Calculated properties

* GaRhTi (space group P63/mmc, #194): DFT-PBEsol volume per atom 14.2 Å^3/atom
* SrCaTe2 (space group P4/mmm): PET-MAD-S 1.6+D3(BJ) (machine-learned potential) volume per atom 34.4 Å^3/atom
* BaGa (space group C2/m, #12): DFT-r2SCAN volume per atom 39.3 Å^3/atom
* Ge2HfPd (space group P4/mmm, #123): rev-vdW-DF2 volume per atom 16.8 Å^3/atom
* CdO5SiSn (space group C2/c, #15), pressure: 16 GPa: DFT-PBEsol volume per atom 10.9 Å^3/atom
* AgBrI5Na2Y (space group P1, #1): MACE-MPA-0 (machine-learned potential) volume per atom 39.9 Å^3/atom
* CuPtSrZn (space group R3m, #160): PET-OMat-S (machine-learned potential) volume per atom 22.1 Å^3/atom
* Al4As3Bi2In (space group Imm2, #44): DFT-r2SCAN volume per atom 27.4 Å^3/atom
* BPPt4 (space group P4/mmm, #123): DFT (LDA) volume per atom 13.9 Å^3/atom
* GaIn4Sb5 (space group Imm2, #44): PET-OMAD-S (machine-learned potential) volume per atom 33.3 Å^3/atom
* Ni3Si (space group P63/mmc, #194): DFT-PBEsol volume per atom 10.4 Å^3/atom
* beta-BMn, +2% equibiaxial strain in (100): PET-OMat-S (machine-learned potential) volume per atom 8.6 Å^3/atom; vs experimental value: unstrained BMn (Pnma): volume = 8.59 Å³/atom (300 K, diffraction)
* AuCu (space group P6/mmm, #191): optB86b-vdW volume per atom 16.5 Å^3/atom; vs experimental value: AuCu (P4/mmm): volume = 14.39 Å³/atom (diffraction)
* BiTi2V (space group P4/mmm, #123): DFT-r2SCAN volume per atom 17.7 Å^3/atom
* HRb (space group P63/mmc, #194): DFT (LDA) volume per atom 23.9 Å^3/atom; vs experimental value: HRb (Fm-3m): volume = 27.50 Å³/atom (diffraction)
* Co3Hf2In3Zn3Zr (space group Imm2, #44): DFT-HSE06 volume per atom 16.0 Å^3/atom
* Ba3O8SSc2Zr (space group C2/m, #12): DFT-HSE06 volume per atom 15.6 Å^3/atom
* MgZn3Se4 (space group R3m): DFT-r2SCAN volume per atom 23.6 Å^3/atom
* CdHgSeTe (space group R3m), +1% biaxial strain in the (0001) plane: SevenNet-l3i5+D3(BJ) (machine-learned potential) volume per atom 32.4 Å^3/atom
* O2Si (space group Ama2, #40): DFT-r2SCAN volume per atom 15.1 Å^3/atom; vs experimental value: O2Si (P3121): volume = 12.62 Å³/atom (diffraction)
* NbPt3 (space group Pm-3m, #221): DFT-PBEsol volume per atom 15.4 Å^3/atom; vs experimental value: NbPt3 (P21/m): volume = 15.35 Å³/atom (diffraction)
* Al2InN5Sc2 (space group C2/m, #12): PET-MAD-S 1.6 (machine-learned potential) volume per atom 10.4 Å^3/atom
* lonsdaleite-type Sn: vdW-DF2 volume per atom 40.4 Å^3/atom; vs experimental value: Sn (I41/amd): volume = 27.06 Å³/atom (298 K, diffraction)
* Al9NiTi2 (space group P-1, #2): DFT-HSE06 volume per atom 15.4 Å^3/atom